Computed values

C1 Mo1 Ti1 (space group I4̄m2), (001)-plane biaxial strain: -1% | PET-OMat-S (machine-learned potential) | average volume per atom 12.8 Å³/atom
Pb1 Se1 Sn1 Te1 (space group P4/mmm) | PET-OMAD-S (machine-learned potential) (remark: without LO-TO splitting) | highest Γ-point phonon frequency 96 1/cm
ordered W₀.₇₅Mo₀.₂₅Se₃ (space group P4/mmm) | DFT (PBE) | average volume per atom 30.3 Å³/atom
B2 NiAl | DFT (PBE) | elastic stiffness c44 119.0 GPa [observed: C44 116 GPa]